DFT results

We ran DFT (PBEsol) on MoZr4HfN6 (P3m1) and found that its volume is 11 Å³ per atom. When Hf2AlN (R-3m) is calculated with r2SCAN meta-GGA, the volume is 16 Å³ per atom. When Ni2B (I4/mcm) (-2% biaxial strain in the (001) plane) is calculated with HSE06 hybrid DFT, the volume is 8 Å³ per atom. Experimentally, unstrained Ni2B (I4/mcm) has a volume of 8.82 Å³/atom (diffraction). We ran MACE-MPA-0 (machine-learned potential) on NiAgCu2 (P4mm) and found that its volume is 13 Å³ per atom. When Ti3Ir2Pt (P4/mmm) (+2.4% biaxial strain in the (001) plane) is calculated with revTPSS, the volume is 15 Å³ per atom. We ran AM05 on CsKRb2Mg4P4 (I4mm) and found that its volume is 27 Å³ per atom. We ran BEEF-vdW on ZrWN (Imma) and found that its volume is 14 Å³ per atom. We ran vdW-DF-C09 on Pd2Rb3CsTe4 (C2) and found that its volume is 35 Å³ per atom.